Simulation summary

When Cd2Hf [#194] is calculated with DFT (PBEsol), the volume is 20.1 Å³ per atom. We ran EAM (force field) on CoCuAl [Imma] (at 8 GPa) and found that its volume is 12.9 Å³ per atom. When InSbSe3 [#160] (at 8 GPa) is calculated with DFT (r2SCAN), the lattice constant a is 3.943 Å, the lattice constant c is 25.13 Å, the density is 6.970 g/cm³ and the mean distance to the nearest neighbour is 2.714 Å. In experiments on InSbSe3 (α, orthorhombic) at ambient pressure, the density is 6.16 g/cm³. When quartz (silicon(IV) oxide) [#154] is calculated with SevenNet-l3i5 (machine-learned potential), the elastic constant C44 is 50.44 GPa, the Poisson's ratio (Hill average) is 0.040, the longitudinal speed of sound in a polycrystal is 5.854 km/s, the transverse speed of sound in a polycrystal is 4.053 km/s and the elastic Debye temperature is 552.3 K. As measured, SiO2 (P3221) has a C44 of 57.1 GPa (quartz, single crystal, adiabatic), a Poisson's ratio of 0.082 (trigonal, polycrystal, 293 K, isotropic average from single-crystal data), a longitudinal speed of sound of 5970 m/s (quartz, mean over crystal orientations), a transverse speed of sound of 4.09 km/s (295 K, Voigt-Reuss-Hill average of measured elastic constants) and a Debye temperature of 567 K (from elastic constants, from Voigt-Reuss-Hill speeds of measured elastic constants).